According to TM, Ca₂PdAu₃In₂ intermetallic [P3m1, no. 156] ((0001) in-plane biaxial strain of +2%, no out-of-plane cell relaxation) has a N(E) within ~0.2 eV of E_F of 0.486 states/eV per atom.

At the LDA level, Cr3Ge [Fm-3m] (-0.5% biaxial strain in the (111) plane) (remark: doubtful) shows a V/N of 11.3 Å3/atom.

According to PET-OMat-S (machine-learned potential), U₂NiCdSn₂ intermetallic [P6̄m2, no. 187] has a shear modulus (VRH average) of 37.17 GPa, a Young's modulus E in the Hill approximation of 96.99 GPa, a second-order elastic constant C11 of 133.2 GPa, a second-order elastic constant C12 of 88.09 GPa, a second-order elastic constant C13 of 52.20 GPa and a second-order elastic constant C33 of 109.0 GPa.

At the r2SCAN level, InGa₆P₄Sb₃ [Cm, no. 8] shows an E_form of -0.31 eV/atom.

At the PBEsol level, scandium iridium iron boride (ScIrFeB₂) [I4̄m2, no. 119] shows a compression modulus of 219 GPa.

At the PBEsol+D3 level, O [P4₂/mnm, no. 136] shows a largest local spin magnetic moment μ_spin of 0.624 μ_B.

According to PBEsol, MgVPO₆ [Cm, no. 8] (remark: doubtful) has a hole conductivity effective mass (directional harmonic mean) of 5.683 mₑ.

At the SOGGA level, HgPbZn₈Se₆Te₄ [C2, no. 5] shows an electron effective mass of 0.16 mₑ.

According to GFN1-xTB (tight binding), In₆P₄AsSb [P3m1, no. 156] (remark: without LO-TO splitting) has a maximum zone-center phonon frequency (no LO-TO splitting) of 351 cm^-1.

At the PBEsol level, tin gallium telluride (SnGa₄Te₇) [Pc, no. 7] shows a V/N of 32.8 Å3/atom.

At the HSE06 level, lutetium scandium antimonide (LuScSb) [I4/mmm, no. 139] shows a N(E) within ~0.2 eV of E_F of 0.728 states/eV per atom.

According to PET-OMAD-S (machine-learned potential), CdZn₃Se₃Te [R3m, no. 160] has a V/N of 25.1 Å3/atom.

According to WC, PtCo3Al4 [P4/mmm] (remark: doubtful: it includes the strain energy of another functional's geometry) has an E_form of -0.69 eV/atom.

At the HSE06 level, Hf3ZrO8 [Amm2] (+2% biaxial strain in the (001) plane) shows a calculated E_gap of 5.69 eV.

At the r2SCAN level, Au4TeSeS6 [P1] shows a V/N of 24.7 Å3/atom.

According to rev-vdW-DF2, Sn₄GeS₄Se₆ [P3m1, no. 156] (+3.6% uniaxial strain parallel to [0001]) has a calculated E_gap of 0.00 eV.

According to SevenNet-l3i5 (machine-learned potential), Co₂NiCu₂Al₅ intermetallic [Cm, no. 8] has a compression modulus of 135 GPa.

At the r2SCAN level, PdAg₂Cu₃Sn₆ intermetallic [P3m1, no. 156] (-1% uniaxial strain parallel to [0001]) shows a length of lattice vector a of 4.199 Å, a length of lattice vector c of 15.91 Å, a D_calc of 8.373 g/cm^3, an average nearest-neighbor distance ⟨d_NN⟩ of 2.651 Å, a shortest bond length from Pd to its first coordination sphere of 2.605 Å and a first-shell Pd bond distance (max.) of 2.800 Å.

At the HSE06 level, triclinic CaGe₂O₅ (-0.75% isotropic strain within the (001) plane) shows a V/N of 11.3 Å3/atom. Experimentally, unstrained CaGe2O5 (P-1) has a volume of 11.35 Å³/atom (diffraction).

At the r2SCAN level, gadolinium indium sulfide (GdInS₂) [R3̄m, no. 166] shows a V/N of 26.3 Å3/atom.

According to rev-vdW-DF2, CuGeIn2O5 [P3m1] has a N(E) within ~0.2 eV of E_F of 0.432 states/eV per atom.

According to LDA, chromium germanide (Cr₇Ge) [Pm3̄, no. 200] (-2% isotropic strain within the (111) plane) has a N(E) within ~0.2 eV of E_F of 0.965 states/eV per atom.

At the r2SCAN level, FeCoPd₆ intermetallic [P4/mmm, no. 123] (-1.5% isotropic strain within the (001) plane) shows a magnetization M of 0.95 μB/atom.

At the HSE06 level, Ba₄P₂S [Fd3̄m, no. 227] shows a calculated smallest direct gap of 1.804 eV.

According to r2SCAN, Ti2Fe2RhPdAl2 [P-4m2] has a N(E) within ~0.2 eV of E_F of 0.317 states/eV per atom, a spin polarisation in the vicinity of the Fermi level of 91.29 % and a largest local spin magnetic moment μ_spin of 1.173 μ_B.

At the r2SCAN level, Y₃Co intermetallic [Cmcm, no. 63] (external pressure of 6 GPa) shows a V/N of 23.7 Å3/atom.

According to LDA, HfFeAl₅ intermetallic [P4/mmm, no. 123] (-3.6% isotropic strain within the (110) plane) has a calculated E_gap of 0.00 eV.

According to SevenNet-0 (machine-learned potential), Mn₃PO₇ [R3m, no. 160] has a V/N of 12.3 Å3/atom.

At the MACE-MPA-0 (machine-learned potential) level, Ag₂HgSnS₂Se₂ [P1, no. 1] (ordering with P1 symmetry, 50% of pairs unlike) shows a ΔE relative to the C2 configuration of 43.23 meV/atom.

At the PET-OMat-S (machine-learned potential) level, UPdSn intermetallic [P6/mmm, no. 191] shows a lowest optical phonon frequency at Γ (imaginary shown as negative) of 48.96 cm^-1.

At the PET-OMat-S (machine-learned potential) level, NbAg₃ intermetallic [P4/nmm, no. 129] (-1.5% uniaxial strain parallel to [001]) shows a total energy per atom referenced to zero strain of 0.896 meV/atom and a uniaxial stress (+ tensile, − compressive) of -0.975 GPa.

At the SevenNet-l3i5 (machine-learned potential) level, La₄InSbSe₂ [P2/m, no. 10] shows a V/N of 32.0 Å3/atom.